DFT results

GFN1-xTB (tight binding) predicts that orthorhombic SbB7N8 [Cmm2, no. 35] has a lowest optical phonon frequency at Γ (imaginary shown as negative) of -551.4 cm^-1.

DFT-PBEsol gives monoclinic GaScYN3 [Cm, no. 8] (-3% biaxial strain in the (001) plane, other dimensions held) a hole effective mass (harmonic mean over directions) of 0.320 m0, a strain energy per atom of 31.66 meV/atom and a mean in-plane normal stress in the tension-positive convention of -15.04 GPa.

DFT-PBEsol predicts that orthorhombic AlNiCoTi [Pmmm, no. 47] has an E_form of -0.54 eV per atom.

SevenNet-l3i5 (machine-learned potential) predicts that orthorhombic GeZrO4 [Pmn2_1, no. 31] has an E_form of -2.39 eV per atom.

WC gives hcp Nb [P6_3/mmc, no. 194] a density of states N(E) averaged over approximately EF ± 0.2 eV of 1.366 states/eV per atom.

DFT-PBE predicts that Pb2CGe [P3m1] has a V/N of 25.7 Å^3/atom.

DFT-PBE gives orthorhombic Mo4TaTi [Amm2, no. 38] (+2.4% uniaxial strain along [001]) a lattice parameter a of 4.435 Å, a b of 3.177 Å, a unit cell dimension c of 13.87 Å, a density ρ of 10.41 g/cm3, a mean nearest-neighbor separation of 2.729 Å and a d_min(Ti–first shell) of 2.729 Å.

GLLB-SC gives trigonal PbSi5C6 [P3m1, no. 156] a hole effective mass (harmonic mean over directions) of 0.507 m0.

DFT-PBEsol predicts that trigonal AlGa5N6 [P3m1, no. 156] has a V/N of 11.2 Å^3/atom.

DFT-PBE predicts that a nanosheet of Mo2ZrO8 (+2% biaxial strain in its plane) has an electron affinity of 5.54 eV.

DFT-PBEsol predicts that monoclinic GaYSc2SiO8 [Cm, no. 8] (remark: doubtful) has a hole effective mass (harmonic mean over directions) of 2.617 m0.

PET-OMAD-S+D3(BJ) (machine-learned potential) gives γ-InSe [R3m, no. 160] (at 1.5 GPa) a lowest optical phonon frequency at Γ (imaginary shown as negative) of 32.63 cm^-1.

PET-MAD-S 1.6 (machine-learned potential) gives tetragonal SnCs2ICl5 [I4mm, no. 107] (+3% biaxial strain in the (100) plane, other dimensions held) a strain energy per atom of 4.619 meV/atom and a mean in-plane normal stress in the tension-positive convention of 0.658 GPa.

PET-OMAD-S (machine-learned potential) gives wurtzite Si0.5Ge0.5 [P6_3mc, no. 186] (+2.4% biaxial strain in the (11-20) plane, other dimensions held) a strain energy per atom of 13.83 meV/atom and a mean in-plane normal stress in the tension-positive convention of 4.149 GPa.

PBE+D3(BJ) gives Ca2H2ClBr [P4mm] (-1% biaxial strain in the (001) plane) a strain energy per atom of 0.766 meV/atom and a mean in-plane normal stress in the tension-positive convention of -0.678 GPa.

HSEsol gives Ba2LaNbO6 [C2/m] a calculated smallest direct gap of 4.666 eV.

DFT-PBEsol predicts that cubic ordered Al2Mg0.5Zn0.5S4 [F-43m, no. 216] has a calculated electronic band gap of 2.41 eV.

DFT-PBEsol predicts that rhombohedral ordered ScIn0.5Ga0.5Se3 [R3, no. 146] has a bulk modulus B0 of 69 GPa.

HSE06@PBE predicts that rhombohedral ordered Sn0.5Ge0.5Te [R-3m, no. 166] (+1% uniaxial strain along [11-20]) has a calculated smallest direct gap of 0.393 eV.

DFT-PBE gives monoclinic AuSi2Sb2 [C2/c, no. 15] an E_form of 0.20 eV per atom.

DFT-HSE06 gives orthorhombic ZrLaNO2 [I2_12_12_1, no. 24] (on the lattice of LaTiNO2) a calculated electronic band gap of 3.52 eV. In experiments on unstrained ZrLaNO2 (Pnma), the band gap is 2.8 eV.

SevenNet-l3i5 (machine-learned potential) predicts that rhombohedral ordered AgTa0.5Nb0.5O3 [R3, no. 146] has an E_form of -1.87 eV per atom.

HSE06@PBE predicts that a nanosheet of MoSSe (+3% biaxial strain in its plane) (remark: doubtful) has an electron affinity of 3.86 eV.

DFT-PBE gives tetragonal Re2CrO9 [P4/mmm, no. 123] (on the lattice of WRe2O9) (remark: doubtful) a calculated electronic band gap of 0.00 eV.